DFT results

Within DFT-HSE06, triclinic BiW2Se3SBr2Cl (P-1, #2) is found to have a theoretical minimum direct energy gap of 1.79 eV.
tetragonal sodium perruthenate (I4_1/a, #88) was studied in DFT-HSE06, where its heat of formation equals -0.95 eV/atom.
orthorhombic Lu2Y2C3 (Cmmm, #65) was studied in r2SCAN+rVV10 (remark: the magnetic order is undecided), where its maximum local moment m_max equals 0.05 μB, its magnetisation μ0M equals 0.08 T and its magnitude of the spin polarization at the Fermi level equals 46 %.
BTe (C2/m) was studied in HSE06+D3, where its theoretical minimum direct energy gap equals 2.06 eV, its theoretical band-gap energy (incl. SOC) equals 1.79 eV, its ρ_calc equals 5.83 g/cm^3 and its ΔE vs. competing phases equals 104 meV/atom.
Within DFT-HSE06, monoclinic Li2Sr2ScAlN4 (P2_1, #4) is found to have a theoretical VBM–CBM gap of 3.24 eV.
the (10-10) rhombohedral Tl(OH)F2 surface (R3m, #160) was studied in r2SCAN+rVV10, where its surface energy per unit area equals 0.12 J m⁻².
Within DFT-r2SCAN, tetragonal Ba2AgScO4 (P4/mmm, #123) is found to have a ρ_calc of 5.71 g/cm^3, a ΔE vs. competing phases of -12 meV/atom and a cohesive energy Ec of 5.49 eV/atom.
rhombohedral silver thioaluminate (R-3m, #166) was studied in DFT-HSE06, where its theoretical minimum direct energy gap equals 3.15 eV. As measured, AgAlS2 (I-42d) has a band gap of 3.19 eV (the energy of the direct band-edge exciton, at 300 K, by thermoreflectance spectroscopy, on a single crystal).